Calculated properties

compound	space group	case	method	volume [Å³/atom]	expt.
tetragonal lead zirconate titanate 50/50	No. 99	under uniaxial strain of -1% in the [110] direction	CHGNet 0.3.0 (machine-learned potential)	14.6	-
BaPbTi2O6	P4/mmm	-	AM05	12.4	-
rhombohedral N4 Nb1 Ti3	No. 166	biaxially strained by +3% in the (0001) plane	PET-OMat-S (machine-learned potential)	10.3	-
tetragonal Al2 Lu1 O6 Ti1	No. 123	-	SevenNet-0 (machine-learned potential)	9.6	-
monoclinic Al5 In1	No. 12	under uniaxial strain of +4.5% in the [001] direction	DFT (PBE)	18.4	-
trigonal As2 In3 P1	No. 156	-	DFT (r2SCAN)	27.6	-
orthorhombic Mn1 Ni1	No. 38	under uniaxial strain of +1% in the [010] direction	MEAM (force field)	11.8	unstrained Mn1 Ni1 (P4/mmm): volume 11.89 Å³/atom (diffraction)
bct carbon	No. 139	-	RPBE+SOC	6.1	C (Fd-3m): volume 5.67 Å³/atom (diffraction)
hexagonal hafnium(III) nitride	No. 187	-	PET-OMat-S (machine-learned potential)	12.0	HfN (Fm-3m): volume 11.53 Å³/atom (diffraction)
trigonal copper monoiodide	No. 156	biaxially strained by +1% in the (0001) plane	PBE+D3(BJ)	26.1	unstrained CuI (F-43m): volume 27.74 Å³/atom (diffraction)
rhombohedral Ni1 Ru1	No. 166	-	DFT (PBEsol)	12.1	-
Rh	Fm-3m	-	DFT (PBEsol)	13.5	volume 13.75 Å³/atom (diffraction)
rhombohedral C4 Ti5 W3	No. 160	biaxially strained by +1% in the (0001) plane	DFT (PBEsol)	12.7	-
tetragonal ordered Sn0.5Ge0.5Pb3	No. 111	biaxially strained by +0.75% in the (001) plane	DFT (r2SCAN)	38.7	-
monoclinic ordered In0.5Ga0.5Sb	No. 8	atomic ordering with R3m symmetry	DFT (r2SCAN)	32.1	-
tetragonal Ba4 K1 O1 Sb3	No. 140	-	MACE-MPA-0+D3(BJ) (machine-learned potential)	34.6	-
trigonal Ag3 Br2 F1	No. 164	-	DFT (PBE)	21.1	-
rhombohedral ordered GaAs0.2Sb0.8	No. 160	biaxially strained by +1% in the (10-10) plane	DFT (PBEsol)	27.7	-
rock-salt LaS	Fm-3m	at 3 GPa	DFT (PBE)	24.6	LaS (Fm-3m) at ambient pressure: volume 24.24 Å³/atom (diffraction)
trigonal Br2 Cl1 Cu1 Li2	No. 156	-	PET-OMAD-S (machine-learned potential)	18.2	-
α-trisilicon tetranitride	No. 159	-	DFT (PBE)	10.8	volume 10.49 Å³/atom (diffraction)
Cu2O	Pn-3m	-	PBE+D3(BJ)	13.0	volume 12.96 Å³/atom (diffraction)
Au5Cu3Sn8	C2/m	+1.5% biaxial strain in the (001) plane	MACE-MPA-0 (machine-learned potential)	22.4	-
tetragonal Al2 K1 Na1 Te4	No. 97	-	PET-OMAD-S (machine-learned potential)	29.6	-